According to DFT-r2SCAN, orthorhombic PtNiSi2 (Pmn2_1, #31) has a near-Fermi-level density of states (DOS, window half-width ≈ 0.2 eV) of 0.251 states/eV per atom.
Experiment gives bulk KBiS2 (alloy, Fm-3m) a band gap of 1.23 eV (diffuse reflectance). According to HSE06@PBE, the (11-20) surface of rhombohedral KBiS2 (R-3m, #166) (12.3 Å thick layer) has a computed minimum vertical band gap of 2.505 eV.
At the DFT (LDA) level, monoclinic WMoO6 (Pm, #6) shows a computed electronic band gap of 1.3 eV.
According to DFT-PBEsol, a substitutional cadmium impurity at the antimony site (Cd_Sb) in tetragonal CuMnSb (I-4m2, #119) (substitution level 1/8) has a ΔE_sub of 0.8 eV.